DFT results

[PET-OMAD-S (machine-learned potential)] HgPb3Sn2Te6 (C2/m, monoclinic): volume = 31.5 Å³/atom
[DFT-HSE06] Fe6AlGaSi4 (I4/mmm): volume = 10.4 Å³/atom
[DFT-r2SCAN] NbRu2Ge (Fm-3m, cubic): volume = 14.6 Å³/atom
[MS-B86bl] AlB2-type NbB2: volume = 9.2 Å³/atom
[DFT-r2SCAN] Ti6HfTa2In3 (Cmmm, orthorhombic): volume = 18.6 Å³/atom
[DFT-r2SCAN] BeB2C2 (Pnnm, orthorhombic): volume = 7.6 Å³/atom
[DFT (LDA)] MgCu2SiS2Se2 (Fmm2, orthorhombic): volume = 19.2 Å³/atom
[DFT-r2SCAN] FeRuB2 (Imm2, orthorhombic): volume = 9.4 Å³/atom
[DFT-r2SCAN] CuMoO4-III (P-1, triclinic), -4.5% biaxial strain in the (010) plane (remark: not the ground state): volume = 10.6 Å³/atom [experiment: unstrained CuMoO4 (P-1): volume 11.13 Å³/atom (diffraction)]
[HSE12s+SOC] WNbC2 (R3m): volume = 10.7 Å³/atom
[DFT-PBEsol] Mo2Ag2Cu (I4mm), at 12 GPa: volume = 14.1 Å³/atom
[DFT-HSE06] Ti2Cd (I4/mmm): volume = 18.2 Å³/atom [experiment: volume 18.36 Å³/atom (diffraction)]
[DFT-PBEsol] Nb3Fe (Fm-3m, cubic): volume = 15.5 Å³/atom
[DFT-PBEsol] Ru6Zn4SiGe (C2/m, monoclinic): volume = 13.1 Å³/atom
[DFT-PBEsol] Ge4SSe2Te (P4mm, tetragonal): volume = 22.4 Å³/atom
[DFT-PBEsol] WRuAg2 (Cmcm): volume = 15.4 Å³/atom
[MACE-MPA-0 (machine-learned potential)] VMoNi10 (P-1): volume = 11.4 Å³/atom
[rev-vdW-DF2] HfIrCu2 (P4/mmm, tetragonal): volume = 14.6 Å³/atom
[DFT-PBEsol] ZnCdSSe (Pmc21, orthorhombic): volume = 23.4 Å³/atom
[Stillinger-Weber (force field)] Hg5S2Se3 (I-4m2, tetragonal): volume = 26.9 Å³/atom
[WC] CaRuZn2 (P4/mmm, tetragonal): volume = 16.9 Å³/atom
[mBEEF] TiNbO4 (Cmmm, orthorhombic): volume = 11.1 Å³/atom
[DFT-HSE06] MgCd2ZnTe4 (Pmm2, orthorhombic): volume = 33.3 Å³/atom
[DFT-r2SCAN] Zr4Rh4BiSb3 (P-43m): volume = 21.1 Å³/atom
[DFT (LDA)] Ti2S2SeTe (P3m1): volume = 19.8 Å³/atom
[DFT-HSE06] In4S2Te3Se (P1, triclinic), -2% biaxial strain in the (010) plane: volume = 32.4 Å³/atom
[DFT-r2SCAN] ZnCdGa4O8 (C2/m, monoclinic): volume = 10.8 Å³/atom
[DFT-r2SCAN] LiAu2SbS4 (I-4, tetragonal): volume = 22.9 Å³/atom
[HSE06+D3(BJ)] Zr4N4At3Br (Fmm2, orthorhombic): volume = 23.4 Å³/atom
[SevenNet-0+D3(BJ) (machine-learned potential)] K2SrSnTe4 (I-42m), -1.5% uniaxial strain along [100]: volume = 33.7 Å³/atom
[DFT-HSE06] NaRhS2 (R-3m, rhombohedral): volume = 21.0 Å³/atom
[DFT-r2SCAN] Cu3Ge (I4/mmm, tetragonal): volume = 12.4 Å³/atom